DFT results

* θ-Al<sub>2</sub>O<sub>3</sub> [C2/m, no. 12]: PBE+D3(BJ) (remark: doubtful: it includes the strain energy of another functional's geometry) ΔH<sub>f</sub> -3.03 eV per atom; vs lab value: Al2O3 (rhombohedral, R-3c): formation enthalpy -1675.7 kJ/mol, or -3.4735 eV/atom (298 K)
* TiO2 [P3121]: MACE-MPA-0 (machine-learned potential) ΔH<sub>f</sub> -3.18 eV per atom; vs lab value: TiO2 (phase not stated): formation enthalpy -944.7 kJ/mol (298 K)
* Ge<sub>2</sub>PBr [Pmn2<sub>1</sub>, no. 31], sheet, 1-layer slab: r2SCAN (remark: doubtful: it includes the strain energy of another functional's geometry) ΔH<sub>f</sub> -0.20 eV per atom
* W<sub>3</sub>Zr<sub>2</sub>Si<sub>4</sub> [C2/m, no. 12]: PBEsol ΔH<sub>f</sub> -0.11 eV per atom
* WMo<sub>2</sub>S<sub>3</sub>Se<sub>3</sub> [Cm, no. 8]: SevenNet-l3i5+D3(BJ) (machine-learned potential) ΔH<sub>f</sub> -0.82 eV per atom
* NiAs-type CrSb [P6<sub>3</sub>/mmc, no. 194]: SevenNet-l3i5 (machine-learned potential) ΔH<sub>f</sub> 0.05 eV per atom; vs lab value: formation enthalpy -5.999 kJ/mol (powder, 298 K, high-temperature direct synthesis calorimetry)
* Sn5Si2Ge [I-42m]: PBE (remark: doubtful: it includes the strain energy of another functional's geometry) ΔH<sub>f</sub> 0.11 eV per atom
* Mo<sub>3</sub>InTe<sub>3</sub> [P6<sub>3</sub>/m, no. 176]: PBE ΔH<sub>f</sub> -0.25 eV per atom
* HfSiC2 [Cm]: WC (remark: doubtful: it includes the strain energy of another functional's geometry) ΔH<sub>f</sub> -0.10 eV per atom
* Hf<sub>6</sub>CoNi<sub>3</sub>Si<sub>6</sub> [Cm, no. 8]: optB88-vdW (remark: doubtful: it includes the strain energy of another functional's geometry) ΔH<sub>f</sub> -0.80 eV per atom
* Cd3SeTe2 [I-4m2]: AM05 (remark: doubtful: it includes the strain energy of another functional's geometry) ΔH<sub>f</sub> -0.46 eV per atom
* Ba<sub>3</sub>W<sub>2</sub>O<sub>9</sub> [R-3c, no. 167]: LDA ΔH<sub>f</sub> -3.02 eV per atom
* α-quartz GeO<sub>2</sub>: PBE ΔH<sub>f</sub> -1.61 eV per atom; vs lab value: formation enthalpy -131.7 kcal/mol (quartz type)
* LaTaO<sub>4</sub> [P2/c, no. 13]: PBE ΔH<sub>f</sub> -3.27 eV per atom
* CaF<sub>2</sub> [Pmc2<sub>1</sub>, no. 26]: PBEsol ΔH<sub>f</sub> -3.88 eV per atom; vs lab value: CaF2 (fluorite, Fm-3m): formation enthalpy -1228 kJ/mol (298.15 K)
* ordered Sb<sub>2</sub>Se<sub>0.5</sub>Te<sub>2.5</sub> [C2/m, no. 12]: PET-OMAD-S (machine-learned potential) ΔH<sub>f</sub> -0.15 eV per atom